When trigonal YAl3Ga2N6 (yttrium aluminum gallium nitride) (space group P3m1, no. 156) (-1.2% biaxial strain in the (0001) plane) is calculated with HSE06, the calculated bandgap is 1.5 eV. We ran r²SCAN on trigonal In2Ga2Se3Te (space group P3m1, no. 156) and found that its calculated bandgap is 0.2 eV. We ran HSE06 on InSb (indium antimonide) and found that its calculated bandgap is 0.0 eV. As measured, it has a band gap of 0.17 eV (ZnS type, 298 K). We ran PW91 on 19H-SiC (space group P3m1, no. 156) and found that its calculated bandgap is 2.0 eV. Experimentally, SiC (phase not stated) has a band gap of 2.86 eV (indirect). We ran PBEsol on monoclinic Mg4Se3Te (space group Cm, no. 8) (+3% biaxial strain in the (001) plane) and found that its calculated bandgap is 1.9 eV. We ran PBE on wurtzite MgO (space group P63mc) and found that its calculated bandgap is 3.5 eV. As measured, MgO (Fm-3m) has a band gap of 7.7 eV (approximate). When CsRbCu2Hf2N4 (space group I-42m) (+1% biaxial strain in the (001) plane) is calculated with HSEsol, the calculated bandgap is 1.1 eV. When trigonal HfZrTi2S8 (hafnium zirconium titanium sulfide) (space group P3m1, no. 156) (+4.5% biaxial strain in the (0001) plane, other dimensions held) is calculated with HSEsol, the calculated bandgap is 0.9 eV. We ran GW (G₀W₀@PBEsol) on cubic BaTiO3 (space group Pm-3m, no. 221) (+1.6% biaxial strain in the (001) plane) and found that its calculated bandgap is 3.0 eV. Experimentally, unstrained BaTiO3 (Pm-3m) has a band gap of 3.41 eV (thermal gap from high-temperature equilibrium conductivity (above 600 C), conductivity minimum vs PO2). We ran revPBE on InSn (space group Pm-3m) and found that its calculated bandgap is 0.0 eV. Measurements on InSn (phase not stated) find a band gap of 0 eV (a metal, no gap). When Ag3AsS3 (space group R3c) (-3.6% biaxial strain in the (0001) plane) is calculated with r²SCAN, the calculated bandgap is 1.1 eV. As measured, unstrained Ag3AsS3 (proustite, R3c) has a band gap of 1.85 eV (powder, diffuse reflectance spectroscopy). We ran GW (G₀W₀@PBE) on M'-YTaO4 (started as Pc) and found that its calculated bandgap is 5.7 eV. In the lab, YTaO4 (P2/c) shows a band gap of 5.1 eV (powder, absorption edge and luminescence excitation). We ran HSE06@PBE on rhombohedral PbSi5C4Ge2 (space group R3, no. 146) and found that its calculated bandgap is 0.8 eV. We ran HSE03 on InP (indium phosphide) (+1.2% shear strain between [110] and [001]) and found that its calculated bandgap is 1.3 eV. Experiment gives unstrained InP (cubic (-43m), F-43m) a band gap of 1.35 eV. When monoclinic AuAgSn3 intermetallic (space group C2, no. 5) (+2.4% shear strain between [001] and [010]) is calculated with PBE, the calculated bandgap is 0.0 eV. When tetragonal SnSi3O8 (space group P-4m2, no. 115) (at 6 GPa) is calculated with HSE06@PBE, the calculated bandgap is 5.6 eV.